How well do first-principles methods describe RbAsSe2 (C2/c)?

Volume. Calculations give 32.93 Å³/atom with r²SCAN+rVV10. Measurements give 32.94 Å³/atom (diffraction).